Computed values

We ran mBJ on CO2 (space group P6222) and found that its calculated lowest direct band-gap energy E$_{dir}$ is 8.108 eV. We ran HSE06@PBE on orthorhombic Sr$_{2}$OI$_{2}$ (space group Ibam, #72) (biaxially strained by +1% in the (100) plane, cell otherwise fixed) and found that its calculated lowest direct band-gap energy E$_{dir}$ is 4.332 eV. We ran HSE06@PBE on monoclinic In$_{2}$GeHfO$_{7}$ (space group Cm, #8) (-1.5% (001) biaxial strain) and found that its calculated lowest direct band-gap energy E$_{dir}$ is 4.208 eV. When erniggliite (Tl$_{2}$As$_{2}$SnS$_{6}$) (+2.4% (0001) biaxial strain) is calculated with HSE06@PBE, the calculated lowest direct band-gap energy E$_{dir}$ is 1.437 eV. Measurements on unstrained Tl2As2SnS6 (P-3) find a band gap of 1.68 eV (powder, diffuse reflectance). We ran PBE+D3(BJ) on TiSn3S2Se6 (space group P3m1) (at 1.5 GPa) (remark: doubtful: the gap is so narrow that the bands may be crossed or inverted) and found that its calculated lowest direct band-gap energy E$_{dir}$ is 0.260 eV. We ran r²SCAN+rVV10 on cubic ordered Si$_{0.5}$Sn$_{0.5}$ (space group F-43m, #216) and found that its calculated lowest direct band-gap energy E$_{dir}$ is 1.066 eV. When a free-standing 2D crystal of tungsten diselenide (WSe$_{2}$) (under an in-plane biaxial strain of -0.5%) is calculated with HSE03, the calculated lowest direct band-gap energy E$_{dir}$ is 1.908 eV. When cubic rubidium cadmium trifluoride (space group Pm-3m, #221) (shear strain of +0.75% between the [001] and [110] directions) is calculated with GW (G0W0@PBE), the calculated lowest direct band-gap energy E$_{dir}$ is 7.764 eV. We ran GGA-PBEsol on monoclinic Y$_{3}$ScSi$_{6}$N$_{8}$O$_{6}$ (space group Cm, #8) (-1% uniaxial deformation along [100]) and found that its calculated lowest direct band-gap energy E$_{dir}$ is 2.968 eV. We ran r²SCAN on monoclinic ordered Zr$_{0.5}$Ti$_{0.5}$O$_{2}$ (space group P2/c, #13) and found that its calculated lowest direct band-gap energy E$_{dir}$ is 3.218 eV. When Zr0.5Ti0.5O2 (alloy, Pbcn) is measured, the band gap is 3.65 eV (diffuse reflectance at room temperature). When Ge5SiN8 (space group R-3m) (-3.6% uniaxial strain along [1-100], other dimensions held) is calculated with HSE06@PBE, the calculated lowest direct band-gap energy E$_{dir}$ is 3.220 eV. We ran GGA-PBE on monoclinic ordered Sn$_{0.4}$Ge$_{0.6}$Te (space group C2/m, #12) and found that its calculated lowest direct band-gap energy E$_{dir}$ is 0.217 eV.